AlGaS6Sb2 [No. 160]; DFT (LDA); formation energy -0.59 eV/atom
CuAu-ordered copper aluminum sulfide; SevenNet-l3i5 (machine-learned potential); volume 18.7 Å³/atom [experiment: CuAlS2 (I-42d): volume = 18.38 Å³/atom (diffraction)]
CrIrSe [No. 63]; vdW-DF2; density of states within about 0.2 eV of the Fermi level 0.476 states/eV per atom
Al2B3N5 [No. 119]; hybrid DFT (HSE06); theoretical band gap 3.76 eV
HgMnSe2 [No. 166]; WC; magnetic moment 0.66 μB/atom
germanium ditelluride [No. 186]; r2SCAN+rVV10; density 6.664 g/cm³; mean distance to the nearest neighbour 2.855 Å; lattice constant a 4.039 Å; lattice constant c 11.56 Å; mean distance from the Ge site to its 6 nearest neighbours 2.863 Å
palladium(IV) oxide [No. 166]; HSE06+D3; theoretical smallest direct gap 3.177 eV
Ag2CdSe4 [No. 88], P = 6 GPa; DFT (LDA); volume 19.9 Å³/atom
Br4Cs2I2MnSr [No. 139]; M06-SX; volume 39.5 Å³/atom
Li3NbS3Te [No. 160], -2% (0001) biaxial strain; DFT (r2SCAN); static dielectric constant 4.3
CuPt2Sc [No. 139]; PET-MAD-S 1.6 (machine-learned potential); lowest optical phonon at the zone centre (negative if imaginary) 99.67 cm⁻¹
AlNb2O8Ti [No. 21]; DFT-PBEsol (remark: doubtful: it relaxed to a cell whose proportions differ from the given one's by over 8%); formation energy -2.84 eV/atom